DFT results

Crystal & Symmetry & Case & experiment & Method & Remark & Result \\
\hline
tetragonal BeCdO2 & I-42d, no. 122 & - & - & DFT-LDA & - & theoretical minimum vertical band gap 1.434 eV \\
hexagonal Ta2WN3 & P-62c, no. 190 & - & - & DFT-LDA & - & D(E) averaged from about 0.4 eV below to about 0.4 eV above E_F 0.377 states/eV per atom \\
hexagonal ZrW2AlC2 & P6_3/mmc, no. 194 & - & - & PET-OMAD-S (machine-learned potential) & - & min. optical phonon freq. at Γ (imag. as negative) 53.70 cm^-1 \\
tetragonal BeHg2Zn2Se5 & I-4m2, no. 119 & uniaxially strained by +1.2% along [100] & - & HSE & - & min. optical phonon freq. at Γ (imag. as negative) 27.13 cm^-1 \\
trigonal TiSiC2 & P3m1, no. 156 & uniaxially strained by -1% along [0001] & - & HSE & - & theoretical minimum vertical band gap 1.744 eV; strain-induced change in total energy 0.596 meV per atom; applied uniaxial stress (σ > 0 for tension) -1.363 GPa \\
rhombohedral ordered CuS0.5Te0.5 & R3m, no. 160 & - & - & r²SCAN & without LO-TO splitting & ω_max(Γ) 329 cm^-1 \\
triclinic Cs2KRbAgAuP2 & P1, no. 1 & - & - & r²SCAN & doubtful & CBM effective mass 0.36 m_e \\
ScAgGa & P-6m2 & +1.5% uniaxial strain along [1-100] & - & r²SCAN & without LO-TO splitting & ω_max(Γ) 210 cm^-1 \\
monoclinic AlBN2 & Cm, no. 8 & biaxially strained by +1.5% in the (001) plane, cell otherwise fixed & - & rev-vdW-DF2 & - & strain-induced change in total energy 6.520 meV per atom; mean biaxial stress (tension positive) 7.670 GPa \\
alpha-quartz SiO2 & P3221 & at 1.5 GPa & SiO2 (P3221) at ambient pressure: volume 12.55 Å³/atom (diffraction) & BKS (force field) & - & V/N 12.3 Å3/atom \\
orthorhombic Sr3SSe2 & Immm, no. 71 & - & - & PBEsol+D3(BJ) & - & polycrystalline transverse sound velocity 2.731 km s⁻¹; Debye temperature derived from elastic moduli 297.5 K \\
LaPtGe3 & I4mm & +3% uniaxial strain along [001] & - & MACE-MPA-0 (machine-learned potential) & - & V/N 20.9 Å3/atom \\
NbNiAl2 & Pmmn & on the lattice of NbNiCu2 & - & HSE & - & D(E) averaged from about 0.2 eV below to about 0.2 eV above E_F 0.431 states/eV per atom \\
orthorhombic Ba2GeO4 & Fddd, no. 70 & - & Ba2GeO4 (orthorhombic, Pnma): refractive index 1.83 (at 589 nm, least principal value) & GGA-PBEsol & - & min. optical phonon freq. at Γ (imag. as negative) 43.62 cm^-1; average high-frequency dielectric constant 3.521; long-wavelength index of refraction (isotropic average) 1.876 \\
Ag4Sc & I4/m & - & - & GGA-PBEsol & - & ρ_0λ along c 15.55 10⁻¹⁶ Ω m² \\
monoclinic Ca2ZnO3 & C2/m, no. 12 & - & - & vdW-DF-cx & doubtful: it includes the strain energy of another functional's geometry & E_form -2.69 eV/atom \\
Ba2HfZrO6 & Fm-3m & -2% biaxial strain in the (001) plane & - & r²SCAN & - & V/N 14.2 Å3/atom \\
orthorhombic PbCdSn2Se4 & Pmmm, no. 47 & - & - & sX-LDA & - & theoretical band gap 0.00 eV \\
AgAlSiSe4 & I-4 & - & - & HSE & - & a-axis lattice constant 5.842 Å; cell parameter along the c axis 10.23 Å; ρ_calc 4.554 g/cm^3; average distance from each atom to its closest neighbor 2.360 Å \\
Ir2CuAl & Fm-3m & - & - & DFT-LDA & - & min. optical phonon freq. at Γ (imag. as negative) 137.2 cm^-1 \\
monoclinic In4N2PAs & Pm, no. 6 & - & - & HSE & - & theoretical band gap 0.00 eV \\
cubic WGe & P2_13, no. 198 & uniaxially strained by -1.5% along [111] & - & SevenNet-l3i5 (machine-learned potential) & - & strain-induced change in total energy 1.640 meV per atom; applied uniaxial stress (σ > 0 for tension) -2.241 GPa \\
cubic ordered Mg0.25Zn0.75Se & P-43m, no. 215 & lattice fixed to that of MgZn3S4 & - & r²SCAN & without LO-TO splitting & ω_max(Γ) 375 cm^-1 \\
trigonal Pd9AlSn2 & P-3m1, no. 164 & - & - & HSE & - & D(E) averaged from about 0.4 eV below to about 0.4 eV above E_F 0.388 states/eV per atom; shear modulus (VRH average) 55.88 GPa; Young's modulus (Voigt–Reuss–Hill average) 150.8 GPa; highest phonon frequency at q = 0 for the cell used in the calculation 217.4 cm^-1; E_mix (ref. Pd3Sn and Pd3Al, both Pm-3m) 8.334 meV per atom; Hill-averaged Poisson ratio 0.350 \\